Simulation summary

Crystal & Space group & System & Theory & Remark & Formation energy [eV/atom] & observed \\
\hline
α-PbO2-type SnO2 & Pbcn & - & PBEsol & - & -1.76 & SnO2 (tetragonal, P42/mnm): formation enthalpy -580.7 kJ/mol, or -2.006 eV/atom (298 K) \\
Pt2Sn3 & P63/mmc & - & PBEsol & - & -0.54 & - \\
BiSbSTe2 & R3m & - & SevenNet-0+D3(BJ) (machine-learned potential) & - & -0.26 & - \\
ScBiSe2Te & R3m & - & r2SCAN+rVV10 & doubtful: it includes the strain energy of another functional's geometry & -1.10 & - \\
ordered In0.2Al0.8N & R-3m & - & SevenNet-l3i5 (machine-learned potential) & - & -0.85 & - \\
Y2HfTiO7 & Cm & - & r²SCAN & doubtful: it includes the strain energy of another functional's geometry & -3.75 & - \\
ordered Ge1.5Sn1.5N4 & Pm & - & PBEsol & doubtful & 0.09 & - \\
rutile-type SiO2 & - & - & LDA & doubtful: it includes the strain energy of another functional's geometry & -3.14 & formation enthalpy -874.4 kJ/mol, or -3.0207 eV/atom (stishovite, 298 K) \\
ordered Sn2Ge0.5Si0.5O4 & P3m1 & - & MACE-MPA-0 (machine-learned potential) & - & -1.59 & - \\
MgAl2H8 & P-3m1 & - & rev-vdW-DF2 & - & -0.07 & formation enthalpy -23.1 kcal/mol \\
Hf2ZrS2Se4 & Cm & - & LDA & doubtful: it includes the strain energy of another functional's geometry & -1.51 & - \\
ordered W0.25Mo0.75S1.5Se0.5 & P-6m2 & - & PET-OMat-S+D3(BJ) (machine-learned potential) & - & -0.89 & - \\
Al2Se2Te & R-3m & - & PBE+D3 & - & -0.66 & - \\
BiRuFe2O6 & R3 & - & PBEsol & - & -1.18 & - \\
NiMo2 & I4/mmm & - & PET-OMat-S (machine-learned potential) & - & 0.21 & - \\
YIn2AlN4 & Pm & - & PET-OMAD-S (machine-learned potential) & - & -0.72 & - \\
Li2Co3VO8 & R-3m & - & PW91 & doubtful: it includes the strain energy of another functional's geometry & -1.64 & - \\
CsCl-type TiCu & - & - & revTPSS & doubtful: it includes the strain energy of another functional's geometry & -0.05 & TiCu (P4/nmm): formation enthalpy -22.2 kJ/mol, or -0.115 eV/atom (powder, calorimetry) \\
TiBiFe2O6 & R3 & - & PBE & - & -1.67 & - \\
CdZnS2 & P-4m2 & - & r²SCAN & - & -0.89 & - \\
ordered InSe0.5S0.5 & Pm & Pm ordered phase, 50% dissimilar pairs & PBE+D3(BJ) & - & -0.53 & - \\
In2PSb & P3m1 & - & PET-OMAD-S (machine-learned potential) & - & -0.08 & - \\
Li2Ni2SeO6 & C2/m & - & PBE+U & - & -1.56 & - \\
TaCu & P-6m2 & - & PBEsol & - & 0.26 & - \\
CaMnZn & P4/nmm & - & PET-OMat-S (machine-learned potential) & - & 0.03 & - \\
K10N3Cl & P-6m2 & - & revPBE+D3(BJ) & doubtful: it includes the strain energy of another functional's geometry & 0.14 & - \\
Ba2CaV2O8 & R-3m & - & PBE+U & - & -2.99 & - \\
CuO & P6_3mc & - & r²SCAN & doubtful: it includes the strain energy of another functional's geometry & -0.55 & CuO (C2/c): formation enthalpy -155 kJ/mol (298 K, rounded value given as exercise data) \\
BaPtSb & P-6m2 & - & PBEsol & - & -0.91 & - \\
SrAl2NbO6 & P4/mmm & - & LDA & doubtful: it includes the strain energy of another functional's geometry & -3.04 & - \\
InGa2Sb3 & P3m1 & - & PBEsol & - & -0.09 & - \\
ordered Sc0.5Al0.5N & C2/m & - & r²SCAN & doubtful: it includes the strain energy of another functional's geometry & -1.74 & - \\